Calculated properties

According to DFT-PBEsol, scandium sesquioxide (space group C2/m) (on the lattice of Ga2O3) has a direction-averaged n(0) of 2.209. As measured, unstrained Sc2O3 (Ia-3) has a refractive index of 1.9943 (single crystal, at 589.3 nm, small-prism refractometry).
According to DFT-PBEsol, KLi₆AsO₆ (space group R-3m) has a direction-averaged n(0) of 1.816 and a ne − no of 0.004.
At the DFT-PBEsol level, Ba₂ScAgO₄ (space group P4/mmm) shows a direction-averaged n(0) of 2.217 and a ne − no of 0.091.
According to DFT-PBEsol, K₆S₂Se (space group I4/mmm) has a direction-averaged n(0) of 1.798 and a ne − no of 0.000.
According to DFT-PBEsol, RbLiSe (space group P-6m2) has a direction-averaged n(0) of 2.003 and a ne − no of 0.030.
According to DFT-PBEsol, ZnHfN2 (space group I-42d) has a direction-averaged n(0) of 2.632 and a ne − no of 0.061.
At the DFT-PBEsol level, La₄Se₃O₄ (space group Amm2) (-0.8% biaxial strain in the (010) plane) (remark: doubtful) shows a direction-averaged n(0) of 3.313.
At the DFT-PBEsol level, Cd2GeO4 (space group C2/m) (remark: doubtful: two programs disagree under PBEsol) shows a direction-averaged n(0) of 2.469.
According to DFT-r2SCAN, wurtzite gallium mononitride (space group P6₃mc) has a direction-averaged n(0) of 2.330 and a ne − no of 0.032. Experimentally, it has a refractive index of 2.5 (wurtzite, 298 K, near band gap energy).
According to DFT-PBEsol, Ba₃Al₂WO₉ (space group P-3m1) has a direction-averaged n(0) of 2.193 and a ne − no of 0.000.
According to DFT-PBEsol, NaAlSe₂ (space group P-3m1) has a direction-averaged n(0) of 2.561 and a ne − no of -0.331.
According to DFT-PBEsol, LiNbO3-type magnesium metasilicate has a direction-averaged n(0) of 1.844 and a ne − no of 0.006. Measurements on MgSiO3 (enstatite (orthorhombic)) find a refractive index of 1.65 (at 589 nm, single value). Measurements on MgSiO3 (enstatite, Pbca) find a size of the birefringence of 0.009 (single crystal, at 589 nm, natural mineral, gamma minus alpha).